## AgZn2O(BO3) (No. 61)
HSE06 results
theoretical E_g (direct): 2.67 eV
density: 4.81 g/cc
signed distance to the hull of all other phases (positive above): 72 meV atom⁻¹

## ordered LiHf0.5Ti0.5IrGe0.5Si0.5 (No. 160)
HSE06 results
theoretical E_g (direct): 2.04 eV

## SrTa2O6 (No. 38)
HSE06 results
theoretical E_g (direct): 4.44 eV
experiment: SrTa2O6 (orthorhombic, Pnma): band gap 4.4 eV

## Te5S (No. 5)
HSE06 results
theoretical E_g (direct): 1.62 eV
density: 5.22 g/cc
signed distance to the hull of all other phases (positive above): 26 meV atom⁻¹

## LaSbSiO6 (No. 182)
HSE06 results
theoretical E_g (direct): 6.12 eV
theoretical E_g (with SOC): 5.83 eV
density: 5.66 g/cc
signed distance to the hull of all other phases (positive above): 34 meV atom⁻¹

## GaSbO4 (No. 113)
HSE06 results
theoretical E_g (direct): 3.09 eV
theoretical E_g (with SOC): 3.09 eV

## AlBPN (No. 160)
HSE06 results
theoretical E_g (direct): 2.56 eV
density: 3.01 g/cc
signed distance to the hull of all other phases (positive above): 206 meV atom⁻¹

## CaP3NOF18 (No. 1)
HSE06 results
theoretical E_g (direct): 4.38 eV

## rhombohedral LaWN3
HSE06 results
theoretical E_g (direct): 2.27 eV
experiment: smallest direct gap 2.2 eV (powder)

## ZnS (No. 186)
HSE06 results
theoretical E_g (direct): 3.29 eV
density: 4.05 g/cc
signed distance to the hull of all other phases (positive above): -604 meV atom⁻¹
experiment: ZnS (phase not stated): density 4.04 g/cm³; ZnS (zincblende, F-43m): band gap 3.8 eV (direct)

## As2Se5 (No. 40)
HSE06 results
theoretical E_g (direct): 1.78 eV

## MgIn2Cl6 (R3)
HSE06 results
theoretical E_g (direct): 3.17 eV
theoretical E_g (with SOC): 2.22 eV

## ScInSe2 (R-3m)
HSE06 results
theoretical E_g (direct): 1.39 eV
theoretical E_g (with SOC): 0.39 eV

## CuCdAuSiTe4 (No. 16)
HSE06+D3 results
theoretical E_g (direct): 0.40 eV
density: 6.29 g/cc
signed distance to the hull of all other phases (positive above): 225 meV atom⁻¹

## KLuMg6S8 (No. 166)
HSE06 results
theoretical E_g (direct): 3.95 eV

## Li8TaO6 (No. 2)
HSE06 results
theoretical E_g (direct): 1.81 eV

## ZnW6O12 (R-3)
HSE06 results
theoretical E_g (direct): 2.09 eV

## marcasite-type OsTe2
HSE06 results
theoretical E_g (direct): 1.58 eV

## PtSnTe2Cl2 (No. 166)
HSE06 results
theoretical E_g (direct): 1.33 eV

## Li3B3Te2O12 (No. 230)
HSE06 results
theoretical E_g (direct): 5.18 eV

## Ag2Bi4O6(CO3) (Fmm2)
HSE06 results
theoretical E_g (direct): 2.21 eV

## 2H-GeC
r2SCAN results
theoretical E_g (direct): 3.30 eV

## Ba3BO4F (No. 140)
HSE06 results
theoretical E_g (direct): 5.06 eV

## Ge13Se3 (Cmcm)
HSE06 results
theoretical E_g (direct): 0.25 eV
density: 4.69 g/cc
signed distance to the hull of all other phases (positive above): 29 meV atom⁻¹